Calculated properties

Measurements on ScVO4 (I41/amd) find a volume of 11.72 Å³/atom (diffraction). When zircon-type ScVO4 is calculated with PBEsol, the cell volume per atom is 11.7 A^3/atom.
We ran r2SCAN on VCr3B2 in No. 42 (-0.8% axial strain in the [001] direction) and found that its cell volume per atom is 9.5 A^3/atom.
Experimentally, HfNi2Ga (Fm-3m) has a volume of 13.81 Å³/atom (diffraction). When HfNi2Ga in No. 225 is calculated with PET-OMAD-S (machine-learned potential), the cell volume per atom is 13.5 A^3/atom.
We ran r2SCAN on Sr2As2O2S3 in C2/m and found that its cell volume per atom is 20.4 A^3/atom.
When NdIr2 (Fd-3m) is measured, the volume is 18.33 Å³/atom (diffraction). We ran MACE-MPA-0 (machine-learned potential) on C15 NdIr2 and found that its cell volume per atom is 19.0 A^3/atom.
When VGa in No. 63 (biaxially strained by -0.75% in the (001) plane) is calculated with HSE06, the cell volume per atom is 13.8 A^3/atom.
When BeZnSn2As4 in No. 82 is calculated with r2SCAN, the cell volume per atom is 23.7 A^3/atom.
In experiments on Ta2O5 (Pmmm), the volume is 12.73 Å³/atom (diffraction). When Ta2O5 in No. 65 (relaxed from Cmmm) is calculated with LDA, the cell volume per atom is 13.6 A^3/atom.
When ScNb2Zn in No. 123 is calculated with optB86b-vdW, the cell volume per atom is 17.7 A^3/atom.
We ran PBEsol on RuPdSi2 in No. 123 and found that its cell volume per atom is 13.1 A^3/atom.
When Sr2Ag2Al in Immm is calculated with MS-B86bl, the cell volume per atom is 27.9 A^3/atom.
We ran PBEsol on Sc4InGaN2 in P-6m2 and found that its cell volume per atom is 16.1 A^3/atom.